Computed values

Q: What does G0W0 with the Bethe-Salpeter equation (from r2SCAN) give for LuYTaVO8 (I-4)?
A: The calculated optical gap by G0W0 and the Bethe-Salpeter equation is 3.93 eV, the energy of the lowest direct exciton by G0W0 and the Bethe-Salpeter equation is 3.93 eV and the calculated binding energy of the exciton that the optical gap counts is 1.06 eV.

Q: What does G0W0 with the Bethe-Salpeter equation (from r2SCAN) give for VKO3 (P2_1) (remark: estimated for the indirect exciton, with the direct one at 3.36 eV)?
A: The calculated optical gap by G0W0 and the Bethe-Salpeter equation is 3.26 eV.
Experiment gives VKO3 (Pbcm) a band gap of 3.1 eV (powder, 295 K, diffuse reflectance).

Q: What does G0W0 with the Wannier-Mott model (from r2SCAN) give for Ga5Al7O18 (P1) (remark: with the binding by the Wannier-Mott model)?
A: The calculated optical gap by G0W0 and the Bethe-Salpeter equation is 7.02 eV.

Q: What does G0W0 with the Wannier-Mott model (from r2SCAN) give for GaNaSeS (Cc) (remark: with the binding by the Wannier-Mott model)?
A: The calculated optical gap by G0W0 and the Bethe-Salpeter equation is 3.79 eV.

Q: What does G0W0 with the Bethe-Salpeter equation (from r2SCAN) give for ScSO4Br (C2/c)?
A: The calculated optical gap by G0W0 and the Bethe-Salpeter equation is 5.27 eV, the energy of the lowest direct exciton by G0W0 and the Bethe-Salpeter equation is 5.27 eV and the calculated binding energy of the exciton that the optical gap counts is 1.45 eV.

Q: What does G0W0 with the Bethe-Salpeter equation (from r2SCAN) give for vacancy-ordered double perovskite HfRb2Br6?
A: The calculated optical gap by G0W0 and the Bethe-Salpeter equation is 4.38 eV, the energy of the lowest direct exciton by G0W0 and the Bethe-Salpeter equation is 4.38 eV and the calculated binding energy of the exciton that the optical gap counts is 1.32 eV.

Q: What does G0W0 with the Wannier-Mott model (from r2SCAN) give for FeOCl-type TiNBr (remark: with the Wannier-Mott model standing in for that equation)?
A: The calculated optical gap by G0W0 and the Bethe-Salpeter equation is 1.45 eV.

Q: What does G0W0 with the Bethe-Salpeter equation (from r2SCAN) give for Mo4K2O13 (P-1)?
A: The calculated optical gap by G0W0 and the Bethe-Salpeter equation is 3.59 eV, the energy of the lowest direct exciton by G0W0 and the Bethe-Salpeter equation is 3.65 eV and the calculated binding energy of the exciton that the optical gap counts is 1.77 eV.